Simulation summary

Ni2InBi intermetallic (P-6m2), neutral In on the Bi site (In_Bi) (site 1 of 2), 36-atom simulation cell by vdW-DF3-opt1 → density of states within about 0.4 eV of the Fermi level 0.652 states/eV per atom
In2Au2Sn intermetallic (P-3m1), (10-11) slab, t_film = 10.1 Å by r2SCAN+SOC → computed band gap 0.00 eV
cesium hexachloroplumbate(IV) (P-3m1), (10-10) slab, t_film = 12.6 Å by HSE06 → computed band gap 2.88 eV
TiSc4O4Se4 (C2/m) by HSEsol → computed smallest direct gap 0.736 eV
cadmium zinc telluride Cd4ZnTe5 (I-4), (1 0 0) slab, t_film = 10.1 Å by PBEsol → surface energy 0.51 J/m2
TaNbSn intermetallic (I4mm), (1 0 0) slab, t_film = 5.3 Å by PBEsol → computed band gap 0.00 eV
LaVO4 (I41/a) by HSE06 → computed band gap 4.79 eV; vs experiment: LaVO4 (monoclinic monazite, P21/c): band gap = 3.5 eV (powder)
Ni2AgAl3 intermetallic (P3m1) by r²SCAN → formation energy -0.17 eV/atom
Mg3RhPt2 intermetallic (P-3m1), (10-10) slab, t_film = 11.4 Å by r²SCAN → surface energy 1.87 J/m2
Ga6Al2AsSb7 (Cm) by OFR2 (remark: doubtful: it includes the strain energy of another functional's geometry) → formation energy -0.20 eV/atom
ThPdPb (F-43m), Ir substituting for Pd, 1 in 8 by HSE06 → computed widest gap near the Fermi level 0.396 eV, computed gap between filled and empty levels 0.000 eV
RhZn2Ga (P21/m), (010) surface, 8.3 Å film by PBEsol → work function 4.67 eV
W2Nb2S7Te (Cm), Bi-on-Nb substitution (Bi_Nb) (6-fold site), 1/8 substitution by GFN1-xTB (tight binding) (remark: doubtful: the cells may differ in a second way, such as a distortion that only some of them made, so their differences needn't come from the stated change) → density of states within about 0.4 eV of the Fermi level 0.567 states/eV per atom
SrPF (Cmcm) by PBEsol (remark: doubtful: it relaxed to a cell whose proportions differ from the given one's by over 8%) → volume 18.6 Å³/atom
Cs2HgSnTe4 (I-42m) by LDA → hole mass (harmonic mean over directions) 0.491 m_e
W2TaS4Se2 (Cm), neutral S monovacancy (V_S) (site 2 of 4), 27-atom simulation cell by BEEF-vdW → density of states within about 0.4 eV of the Fermi level 0.350 states/eV per atom
monoclinic TaBiBa2O6, Ru-on-Bi substitution (Ru_Bi), 1/4 substitution by HSE06 → lattice constant a 10.41 Å, lattice constant b 5.971 Å, lattice constant c 6.026 Å, mean distance from the doped site to its 6 nearest neighbours 2.140 Å, change in volume per atom -3.072 %
A15 Nb3Si (Pm-3n) by PBEsol → density of states within about 0.4 eV of the Fermi level 1.078 states/eV per atom
magnesium cobalt nickel carbide MgCoNi2C (P4/mmm), neutral Co on the Ni site (Co_Ni), 30-atom simulation cell by mBEEF → density of states within about 0.4 eV of the Fermi level 0.623 states/eV per atom
indium mercury telluride In2HgTe2 (P-1), Cd-on-In substitution (Cd_In) (next to 2 Hg and 4 Te), 1/12 substitution by SG4 → density of states within about 0.4 eV of the Fermi level 0.351 states/eV per atom
titanium vanadium molybdenum nitride Ti2VMo5N4 (Pmm2), neutral Ti monovacancy (v_Ti) (site 1 of 2), 24-atom simulation cell by r²SCAN → mean outward shift of the defect site's first shell of neighbours 0.021 Å, largest shift of a host atom 0.109 Å
Cd2SSe(11-20) surface (P3m1), t_film = 8.4 Å by LDA (remark: doubtful: it includes the strain energy of another functional's geometry) → surface energy 0.41 J/m2
Al2In4NP5 (Pm), Si-on-P substitution (Si_P) (site 4 of 5), 1/10 substitution by HSE06 → computed gap between filled and empty levels 0.000 eV
MnAu3, (0001) film, about 9 Å thick by HSE06 (remark: not the ground state) → computed band gap 0.00 eV